First-principles data

* TaLaBa2O6 (R-3), at 8 GPa: PBE volume per atom 15.6 Å³ per atom
* InLi2Sb (P4/mmm), (001) biaxial strain, ε = +2.4%: LDA (remark: doubtful) average Fermi velocity 9.104 10⁵ m/s
* Al2GaPAs2 (P3m1), at 1.5 GPa: PBEsol static k value 12.0
* Li2ZnSnS4 (I-42m): WC (remark: doubtful: it includes the strain energy of another functional's geometry) relative energy vs. the I-4 polymorph 9.71 meV per atom
* Y2Al2BN5 (R3m): vdW-DF-cx hole effective mass (harmonic mean over directions) 4.553 mₑ
* AgCoRhNb (Pmmm), (001)-plane biaxial strain: +3%, cell clamped out of plane: WC average DOS within approximately ±0.2 eV of the Fermi level 0.285 states/eV per atom, average Fermi velocity 3.515 10⁵ m/s
* Ni2FeO4 (Fd-3m), (001) biaxial strain, ε = -0.8%: PBEsol (remark: doubtful) calculated band gap 0.00 eV
* Li2Ca (I4/mmm): MS2 volume per atom 27.3 Å³ per atom [expt.: Li2Ca (Fd-3m): volume = 28.94 Å³/atom (diffraction)]